First-principles data

4H-SnS2 (P63mc) / DFT (LDA) / calculated band-gap energy 0.86 eV [experiment: band gap 2.22 eV (4-layer polytype, optical absorption)]
In<sub>2</sub>Pd<sub>3</sub>Co (Cm) / hybrid DFT (HSE06) / magnetization M 0.32 μ_B/atom
Gd3NbO7 (C2221), at 5 GPa / DFT (PBEsol) / volume 13.1 Å³/atom
Au<sub>2</sub>Nb<sub>3</sub> (I4/mmm) / TM / electronic DOS in a window of about ±0.2 eV centered on the Fermi energy 0.677 states/eV per atom